Calculations on Hg3STe2 (space group Imm2, no. 44) with r²SCAN+D3(BJ)+SOC yield a volume of 31.2 A^3/atom.
Calculations on GaAl3InCuS8 (space group R3m, no. 160) with SevenNet-0 (machine-learned potential) yield an elastic stiffness coefficient c44 of 23.69 GPa, a Poisson's ratio (Voigt–Reuss–Hill average) of 0.342, a longitudinal wave velocity of the polycrystalline aggregate of 5.733 km/s, a polycrystalline transverse sound velocity of 2.810 km/s and a Debye characteristic temperature from elastic data of 352.7 K.
Calculations on Rh2CuSn (space group I4/mmm) with hybrid DFT (HSE06) yield a volume of 14.5 A^3/atom. When Rh2CuSn (Fm-3m) is measured, the volume is 14.51 Å³/atom (diffraction).
Calculations on TaTi3Ge2 (tantalum titanium germanide) (space group I4mm, no. 107) with hybrid DFT (HSE06) yield a lowest zone-centre optic mode frequency (negative when imaginary) of 109.1 cm^-1.